Computed values

With PBEsol, we obtain for the (0 0 1) ReCoSi$_{2}$ surface (P2$_{1}$) (film 4.7 angstroms in thickness) a calculated VBM–CBM gap of 0.00 eV. Calculations on Rb2PtS2 (Immm) with PBE yield a volume per atom of 27.3 Å³/atom. As measured, it has a volume of 26.33 Å³/atom (diffraction).